Computed values

Q: What does GGA-PBEsol give for Ge2SnSi3C6 in P1, triclinic (remark: doubtful: the gap is so narrow that the bands may be crossed or inverted)?
A: The computed Eg^dir is 1.087 eV.

Q: What does GGA-PBEsol give for Rh in R-3m, rhombohedral (at 1.5 GPa)?
A: The electronic DOS in a window of about ±0.2 eV centered on the Fermi energy is 1.474 states/eV per atom and the ⟨vF⟩ is 4.132 10⁵ m/s.

Q: What does GGA-PBEsol give for BaSr2O3 in C2/m, monoclinic?
A: The Hill-averaged shear modulus GH is 49.42 GPa, the polycrystalline Young's modulus (Hill) is 124.6 GPa, the ω_max(Γ) of the simulation cell is 412.4 cm⁻¹, the total-energy difference E − E(ordered Immm) is -1.805 meV atom⁻¹, the ν_VRH is 0.261 and the longitudinal wave velocity of the polycrystalline aggregate is 5.259 km/s.

Q: What does HSE give for Ti4IrRh3As4 in P-43m, cubic?
A: The conduction-band effective mass is 0.61 m_e.

Task: estimate the HSE result for GaInO3 in P2/m, monoclinic.
Answer: computed Eg^dir 2.308 eV
When GaInO3 (β-Ga2O3 type, C2/m) is measured, the band gap is 3.3 eV (approximate).

Task: estimate the PBEsol+DMFT result for ordered NiSe1.5S0.5 in Cm, monoclinic.
Answer: long-time d-shell moment in the paramagnet (maximum over sites) 0.079 Bohr magnetons, maximum instantaneous local moment of a d shell 1.095 Bohr magnetons and quasiparticle mass enhancement 1/Z 1.150

Q: What does r²SCAN give for Hf2OCl5 in I4/mmm, tetragonal?
A: The mean atomic volume is 27 A^3/atom.

Task: estimate the CHGNet 0.3.0 (machine-learned potential) result for PbVNO2 in P4/mmm, tetragonal.
Answer: bulk modulus 163 GPa

Task: estimate the rVV10 result for C4H8N3O4P in P1.
Answer: computed band gap Eg 3.3 eV

Task: estimate the r²SCAN result for Si in C2/m, monoclinic (remark: without LO-TO splitting).
Answer: ω_max(Γ) 542 cm⁻¹
When Si (diamond, Fd-3m) is measured, the highest zone-centre phonon is 520.2 cm⁻¹ (single crystal, 298 K, Raman scattering).

Q: What does GGA-PBEsol give for Tl2VSCl5 in I4mm, tetragonal (on the lattice of Tl2TaSCl5)?
A: The mh* (harmonic average over directions) is 0.702 m_e.

Q: What does GGA-PBEsol give for Sr3Al3Ge2NbO14 in P321?
A: The mean atomic volume is 13 A^3/atom.

Task: estimate the HSE12s result for Sc4PdPt2Ga in R-3m, rhombohedral.
Answer: computed band gap Eg 0.0 eV

Q: What does N12-SX give for InAl2N2Sb in P3m1, trigonal?
A: The electronic DOS in a window of about ±0.2 eV centered on the Fermi energy is 0.146 states/eV per atom.

Task: estimate the rev-vdW-DF2 result for Zr3Nb2Se10 in C2/m, monoclinic.
Answer: computed band gap Eg 0.0 eV

Task: estimate the r²SCAN result for an isolated sheet of ZrS2 (on the lattice of SnS2).
Answer: conduction-band effective mass 0.51 m_e

Q: What does r2SCAN+D3(BJ) give for C6H10N4O in P-1 (at 1 GPa) (remark: doubtful)?
A: The mh* (harmonic average over directions) is 4.273 m_e.

Q: What does HSE12s+SOC give for Hf5Hg4Al in P4/mmm, tetragonal?
A: The electronic DOS in a window of about ±0.2 eV centered on the Fermi energy is 0.742 states/eV per atom.

Q: What does r2SCAN+rVV10 give for C8H9NOS in P-1, triclinic (remark: doubtful)?
A: The mh* (harmonic average over directions) is 3.208 m_e.

Task: estimate the r2SCAN-L result for MnGe3S2Te2 in R-3m.
Answer: magnetic moment 0.6 μB per atom

Q: What does PET-OMat-S (machine-learned potential) give for Ga7P6Sb in R3m, rhombohedral (remark: without LO-TO splitting)?
A: The ω_max(Γ) is 367 cm⁻¹.

Q: What does GGA-PBEsol give for Ti4CoNi8Al3 in P4/mmm, tetragonal (at 8 GPa)?
A: The computed band gap Eg is 0.0 eV.

Task: estimate the GGA-PBEsol result for A15 V3Pt in Pm-3n (+2% biaxial strain in the (001) plane).
Answer: mean atomic volume 14 A^3/atom
As measured, unstrained V3Pt (Pm-3n) has a volume of 13.89 Å³/atom (diffraction).

Task: estimate the GGA-PBEsol result for Co3Pt8 in C2/m, monoclinic (on the lattice of Co3Ni8).
Answer: average distance from each atom to its closest neighbor 2.366 Å and mean bond length between the Pt site and its 12 nearest neighbours 2.462 Å